Calculated properties

Calculations on PtSi4 [Ccce] with DFT-LDA yield a cell volume per atom of 15.0 Å³ per atom.
With hybrid DFT (HSE06), we obtain for BaCd2 [No. 74] a cell volume per atom of 32.7 Å³ per atom.
With DFT (PBEsol), we obtain for CuNiO2 [No. 12] a cell volume per atom of 10.1 Å³ per atom.
With MACE-MPA-0 (machine-learned potential), we obtain for Cu3P2O8 [No. 2] (remark: not the ground state; doubtful: it relaxed to a cell whose proportions differ from the given one's by over 8%) a cell volume per atom of 12.5 Å³ per atom. Experimentally, it has a volume of 10.82 Å³/atom (diffraction).